According to HSE, SnCdCu2SeTe3 [Cm] (uniaxial [100] strain of -1%) has a calculated band-gap energy of 0.60 eV.
At the GGA-PBEsol level, Ni3CrAs2 [Ibam] shows a calculated band-gap energy of 0.00 eV.
At the LAK level, bismuth disulfide (BiS2) [C2/m] shows a calculated band-gap energy of 1.68 eV. In experiments on BiS2 (C2/m), the band gap is 1.1 eV (monoclinic high-pressure phase, powder, UV-Vis-NIR spectroscopy).
At the sX-LDA level, Ga2ZnGeO6 [R3] (with the lattice vectors of ZnIn2GeO6) shows a calculated band-gap energy of 3.37 eV.
At the r²SCAN level, TaNb6Co6 [R-3m] (-0.75% biaxial strain in the (10-10) plane) shows a calculated band-gap energy of 0.00 eV.
According to GW (G0W0@PBE), cesium auride (CsAu) [Pm-3m] (at p = 2 GPa) has a calculated band-gap energy of 1.63 eV. In the lab, CsAu (Pm-3m) at ambient pressure shows an optical gap of 2.6 eV (optical absorption).
According to revPBE0, HfSSe [P63mc] has a calculated band-gap energy of 2.21 eV.
According to evGW0@r2SCAN, Ge4SeTe3 [Pm] (uniaxial [100] strain of +1.6%) has a calculated band-gap energy of 0.17 eV.
At the r2SCAN+rVV10 level, Pd5CoC2 [C2] shows a calculated band-gap energy of 0.00 eV.
According to r²SCAN, LaZn3Al [I4mm] (at 4 GPa) has a calculated band-gap energy of 0.00 eV.
At the TM level, CoTi3Hf3SeS [P-6] (ε_biax = -1.6% in the (0001) plane) shows a calculated band-gap energy of 0.00 eV.
At the DD-RSH-CAM+SOC level, Ba3SrGe2O6 [P-3m1] shows a calculated band-gap energy of 3.91 eV.
At the DFT-LDA level, V2Zr [P6/mmm] shows a calculated band-gap energy of 0.00 eV. In the lab, V2Zr (Fd-3m) shows a band gap of 0 eV (a metal, no gap).
At the HSE12s+SOC level, W4ZrHf [F-43m] (with the lattice vectors of HfZrCo4) shows a calculated band-gap energy of 0.00 eV.
According to HSE, MoTiTa2Si4 [Pmm2] (uniaxial [010] strain of -0.5%) has a calculated band-gap energy of 0.00 eV.
According to evGW@r2SCAN, Zn3Cd2MgS6 [P3m1] (ε_biax = -1% in the (11-20) plane) has a calculated band-gap energy of 3.08 eV.